Crystal; Space group; Method; Remark; Result; measured
Zr2Co; I4/mcm; DFT-LDA; doubtful: it includes the strain energy of another functional's geometry; formation enthalpy -0.3 eV per atom; formation enthalpy = -79.3 kJ/mol, or -0.274 eV per atom (by direct synthesis calorimetry)
Nb2VC3; P-3m1, no. 164; PET-OMAD-S (machine-learned potential); -; lowest optical phonon frequency at Γ (imaginary shown as negative) 127.2 cm⁻¹; -